Simulation summary

r2SCAN run on AlNiPtAs in #31 finished: mean density of states in a window of roughly ±0.2 eV centred on EF = 0.296 states/eV per atom
PBEsol run on AlCu6Ge in #25, in the Cu6AlSn lattice finished: mean density of states in a window of roughly ±0.2 eV centred on EF = 0.295 states/eV per atom
rev-vdW-DF2 run on AlFeLa2O6 in #123 finished: mean density of states in a window of roughly ±0.2 eV centred on EF = 0.258 states/eV per atom, spin polarisation of the electronic states near the Fermi level = -59.63 %, maximum atom-resolved spin moment = 1.998 μB
PBE run on FeSi-type MnSi finished: mean density of states in a window of roughly ±0.2 eV centred on EF = 0.618 states/eV per atom, spin polarisation of the electronic states near the Fermi level = -51.83 %, maximum atom-resolved spin moment = 0.994 μB; vs measured: ordered moment 0.4 μB (cubic B20, for Mn, 0 K)
PBEsol run on Pb2Mg2Ba in #129, (001)-plane biaxial strain: -0.75% finished: mean density of states in a window of roughly ±0.2 eV centred on EF = 0.218 states/eV per atom, E_strain = 0.737 meV atom⁻¹, mean in-plane normal stress in the tension-positive convention = -0.505 GPa
PBE run on TiHf2N3 in #164, (0001) in-plane biaxial strain of -4.5%, no out-of-plane cell relaxation finished: mean density of states in a window of roughly ±0.2 eV centred on EF = 0.298 states/eV per atom
LDA run on TaW2TiSi4 in #25 finished: mean density of states in a window of roughly ±0.2 eV centred on EF = 0.406 states/eV per atom
PBE run on TaWSe3Te in #156, (0001)-plane biaxial strain: -2.4% finished: mean density of states in a window of roughly ±0.2 eV centred on EF = 0.486 states/eV per atom